According to HSE, Al2SbAs [Pmc2_1] has a calculated band gap of 1.54 eV.
According to r²SCAN, the (100) surface of TiNiCu2 [Pmmn] (no spin) has a surface energy of 2.08 J/m².
At the r2SCAN+U level, NiTi2O6 [P42/mnm] shows a shear modulus of 109 GPa and a Young's modulus of 283 GPa.
According to r²SCAN, Cd4Ni3O10 [P2_1/c] has a shear modulus of 46 GPa and a Young's modulus of 123 GPa.
At the band alignment in G0W0 (on r2SCAN's bands) level, the (20-1) Nd2NI3 surface [C2/m] (remark: 4f levels left out) shows an ionisation energy by G0W0 of 6.81 eV and an electron affinity by G0W0 at the most stable face of 4.37 eV.
According to r²SCAN, gallium fluoride [Pm-3m] has a volume of 13.3 Å³ per atom. Experiment gives GaF3 (R-3c) a volume of 11.77 Å³/atom (293 K, diffraction).
According to r²SCAN, an isolated Cu impurity in Co10AlB3 [Fm-3m] has a heat of solution of Cu of 0.41 eV, a heat of solution of Cu at saturation of 0.41 eV, a change of volume by one atom of Cu of 1.1 Å³ and an excess of the heat at saturation over that from the element of 0.00 eV.
According to r²SCAN, the (001) SrLaMgTaO6 surface [Pc] has a surface energy of 1.40 J/m².
At the HSE06 with spin-orbit coupling where it matters, at 300 K level, galena (lead(II) sulfide) [Fm-3m] shows a density-of-states mass of the holes in HSE06 of 0.24 mₑ.
According to r²SCAN, Ba4CoNb3O12 [R-3m] has a formation energy of -3.00 eV per atom.
At the r²SCAN level, the (103) Ga32As8P23N surface [I-42m] (remark: may be polar) shows a surface energy of 1.10 J/m².
According to band alignment (HSE06, as a correction to r2SCAN+rVV10), the (110) lithium indium telluride surface [I-42d] (against: water) has a margin for making hydrogen at pH 7 by HSE06 of 0.48 eV, a margin for making oxygen at pH 7 by HSE06 of 0.76 eV and a limiting margin for splitting neutral water by HSE06 at the most stable face of 0.48 eV.
At the HSE06+D3 level, CdIn2SnAs4 [I-42m] shows a calculated least direct gap of 0.51 eV, a density of 5.80 g/cm³ and an energy above competing phases of 2 meV/atom.
At the HSE level, Ba2CaMoO6 [I4/m] shows a calculated least direct gap of 3.55 eV.
According to HSE, KNa2Ge3S6 [P-1] has a formation energy of -0.81 eV per atom.
At the HSE06+D3 level, Ca5SnTe6 [P-3m1] shows a formation energy of -1.63 eV per atom.
At the r²SCAN level, nickel diphosphide [C2/c] shows a formation energy of -0.39 eV per atom.
According to r2SCAN+rVV10, Rb2Ga2Se3 [C2/m] has a bulk modulus of 30 GPa.
At the GGA-PBEsol level, Pt3Ga2Te2 [R-3m] shows a magnetic moment of 0.00 μB per atom.
According to an optimally tuned hybrid (PBE-based), TbMgAlTe4 [Pnma] (remark: 4f levels left out) has a calculated excess of the least direct gap over the band gap, by the optimally tuned hybrid of 0.00 eV, a tuned share of exact exchange at short range of 38.5 % and a spread of the Wannier function that it's tuned on of 3.07 Å².
At the r2SCAN+rVV10 level, HgBeTe2 [I-42d] shows a density of 6.97 g/cm³, an energy above competing phases of 13 meV/atom and a cohesive energy of 2.71 eV/atom.
At the r2SCAN+rVV10 level, La2SnO2Cl [P4/nmm] shows a calculated band gap of 0.00 eV.
According to r²SCAN, InAlP2 [P-4m2] has a density of 3.68 g/cm³, an energy above competing phases of 14 meV/atom and a cohesive energy of 3.74 eV/atom.
At the r2SCAN+rVV10 level, orthorhombic iridium monosilicide shows a formation energy of -0.72 eV per atom. Experimentally, it has a formation enthalpy of -134 kJ/mol (298 K).
At the r²SCAN level, MgCoGa2 [I4/mmm] shows a largest atomic moment of 1.23 μB, a magnetisation of 0.00 T, a size of the spin polarisation at Fermi level of 0.00 % and a lead of parallel spins over the best other order of -30.7 meV per magnetic atom.
At the r²SCAN level, Pd2AuPb [P4/mmm] shows a shear modulus of 20 GPa and a Young's modulus of 57 GPa.
According to r2SCAN+rVV10, MgSc2Nb4S3 [I4/mmm] has a volume of 18.1 Å³ per atom.
According to r²SCAN, TaBe2 [Fd-3m] has a density of 9.59 g/cm³, an energy above competing phases of 31 meV/atom, a cohesive energy of 5.40 eV/atom and a states at Fermi level of 0.41 per eV per atom. Experiment gives it a density of 8.95 g/cm³ (given as specific gravity).
At the r2SCAN+rVV10 level, the (113) CsYTe4 surface [P4/nmm] shows a work function of 3.91 eV.
At the r²SCAN level, Cr3Mo2O12 [Pbcn] shows a volume of 15.3 Å³ per atom.
According to HSE06+TS (on r2SCAN+U+rVV10's structures), Cu5CdSi8O20(OH)4 [P-1] (scheme: MBD-FI, parts: layers) has an exfoliation energy in HSE06+TS of 19.9 meV/Å².
At the r2SCAN+rVV10 level, Al8Cr7Se20 [R3m] shows an exfoliation energy of 15.8 meV/Å².